Calculated properties

Compound  Space group  System  Method  Remark  Result  lab value
alpha-PbO2-type SnO2  Pbcn  As substituting for O, 1 in 16  DFT (r2SCAN)  -  calculated largest energy gap near the Fermi level 0.612 eV; calculated energy gap between occupied and unoccupied states 0.000 eV  SnO2 (Pbcn): band gap = 3.74 eV (film, optical transmission)
ordered TiIn0.5Al0.5  P4/mmm, tetragonal  Mo substitutional on Ti (Mo_Ti), 1 out of 16  optPBE-vdW  -  DOS near EF (about ±0.4 eV) 0.803 states/eV per atom  -
InAuHf  Cmcm, orthorhombic  (001) facet, 5.1 Å thick film  mBEEF  doubtful: it includes the strain energy of another functional's geometry  surface energy σ 1.28 J/m2  -
TiW2HfO8  Imm2, orthorhombic  -  DFT (PBEsol)  -  DOS near EF (about ±0.4 eV) 0.433 states/eV per atom  -
AlB2-type MgB2  P6/mmm  Mo substituting for Mg, 1 in 8  hybrid DFT (HSE06)  -  DOS near EF (about ±0.4 eV) 0.253 states/eV per atom  -
Au2Ag12In5  C2/m  (110) surface, 13.3 Å film  DFT (PBEsol)  -  electron work function 4.35 eV  -
CoTiSi4  R-3m, rhombohedral  (11-20) facet, 5.4 Å thick film  hybrid DFT (HSE06)  -  calculated bandgap 0.00 eV  -
Ru2Mo4NbTi  R-3m, rhombohedral  (10-10) facet, 6.4 Å thick film  HSE12s  -  DOS near EF (about ±0.2 eV) 0.688 states/eV per atom  -
BaCa2Ti2H14  I4/mmm  neutral Ti vacancy, 38-atom cell  hybrid DFT (HSE06)  -  average outward displacement of the defect's nearest neighbors -0.146 Å; maximum atomic displacement in the host lattice 1.864 Å  -
B2 KF  -  -  WC  -  calculated largest energy gap near the Fermi level 6.655 eV; calculated energy gap between occupied and unoccupied states 6.655 eV  KF (rocksalt, Fm-3m): band gap = 10.7 eV
Ga2CuPtSr  Cmme, orthorhombic  Sn substitutional on Ga (Sn_Ga) (5-fold site), 1 out of 12  DFT (r2SCAN)  -  lattice constant a 6.202 Å; b lattice parameter 6.283 Å; unit-cell parameter c 10.07 Å; mean distance between the dopant and its 5 nearest neighbours 2.697 Å; relative change in volume per atom 1.412 %  -
CoTiSi  P4/nmm, tetragonal  neutral Ti-on-Si antisite (Ti_Si), 24 atoms/cell  hybrid DFT (HSE06)  -  DOS near EF (about ±0.4 eV) 0.508 states/eV per atom  -
CdNa2SiSe4  I-4, tetragonal  -  PET-MAD-S 1.6 (machine-learned potential)  -  mean atomic volume 27.8 Å³ per atom  -
NiMoTi2  P4/mmm, tetragonal  -  EAM (force field)  -  mean atomic volume 15.5 Å³ per atom  -
Ta2Ti4C5  C2/m, monoclinic  -  DFT (PBEsol)  -  E_f -0.91 eV/atom  -
CsInBr2  C2/c  -  hybrid DFT (HSE06)  doubtful: it relaxed to a cell whose proportions differ from the given one's by over 8%  mean atomic volume 45.4 Å³ per atom  -
Zn4SSe2Te  R3m, rhombohedral  (11-20) facet, 4.0 Å thick film  hybrid DFT (HSE06)  -  electron affinity 2.89 eV  -
ZnCd3Se3Te  R3m, rhombohedral  neutral Se-on-Te antisite (Se_Te), 32-atom cell, chemical potentials of the pure elements  DFT (PBEsol)  -  formation energy -0.48 eV  -
Sc4ZrZn  P4/mmm  Ag substituting for Zn, 1 in 4  DFT (r2SCAN)  -  DOS near EF (about ±0.4 eV) 1.251 states/eV per atom  -
MgLa2Zn  Fm-3m  (110) surface, 10.7 Å film  DFT (r2SCAN)  -  calculated bandgap 0.00 eV  -
Nb2WSi3C6  P3m1  neutral Si vacancy (site 1 of 3), 48-atom cell  r2SCAN+SOC  -  DOS near EF (about ±0.4 eV) 0.293 states/eV per atom  -
Sc3NiC4  Immm  (100) surface, 3.4 Å film  MACE-MPA-0 (machine-learned potential)  -  surface energy σ 1.67 J/m2  -
In2Ba3P4  C2/c, monoclinic  Si substitutional on In (Si_In), 1 out of 8  DFT (r2SCAN)  -  energy of substitution 1.26 eV  -
Ga5NPAs3  Cm, monoclinic  -  DFT (PBEsol)  -  θD^el 375.9 K  -